DFT results

compound; space group; system; theory; remark; result; experiment
In2AlPAs2; Cm; at a pressure of 4 GPa; HSE06@PBE; -; computed E_gap 1.5 eV; -
MnPO3; C2/m; -; LDA+U; doubtful; hole eff. mass (directional harmonic avg.) 3.324 m0; -
LaLuO3; P3m1; -; DFT-PBEsol; -; "Hill-averaged shear modulus GH 30.29 GPa; VRH-averaged elastic modulus E 84.64 GPa; elastic tensor component C11 225.2 GPa; elastic tensor component C12 157.6 GPa; elastic tensor component C13 90.87 GPa"; -
SnSiO4; I-4; -; PBE+U; -; average volume per atom 17 Å³ per atom; -
GaAlBP3; C222_1; -; MACE-MPA-0 (machine-learned potential); -; minimum optical phonon frequency ω_min at the Γ point (imaginary modes negative) 99.18 cm^-1; -
NaH4N3C3O4; P-1; under uniaxial strain of +1% in the [001] direction; PBE+D3(BJ); -; "maximum first-shell bond length around oxygen 1.260 angstrom; average transverse strain -0.326 %"; -
PbGe2Se3; Immm; -; DFT-PBEsol; -; formation energy per atom -0.3 eV atom⁻¹; -
YScTa2O8; C2; -; DFT-PBE; -; "distance from oxygen to the closest atom in its first coordination shell 1.883 angstrom; maximum first-shell bond length around oxygen 1.974 angstrom"; -
ScCu2InO4; C2/m; [001] axis strained by +3%, remaining dimensions unchanged; DFT-PBEsol; -; average nearest-neighbor distance 1.911 angstrom; -
ReAl6; Cmcm; under uniaxial strain of +2.4% in the [100] direction; DFT-PBE; -; "a 7.812 angstrom; lattice parameter b 6.601 angstrom; lattice parameter c 9.028 angstrom; crystal density 4.966 g/cc; average nearest-neighbor distance 2.587 angstrom; distance from rhenium to the closest atom in its first coordination shell 2.535 angstrom"; unstrained ReAl6 (Cmcm): density = 5.1 g/cm³ (X-ray)
Mg2Zn2S3Se; P3m1; under biaxial strain of +0.8% in the (0001) plane; SevenNet-l3i5+D3(BJ) (machine-learned potential); -; "elastic strain energy 0.937 meV per atom; avg. in-plane stress (+ = tension) 0.849 GPa"; -
beta′-ZnAg; Pm-3m; -; DFT-r2SCAN; -; average volume per atom 16 Å³ per atom; volume = 15.72 Å³/atom (diffraction)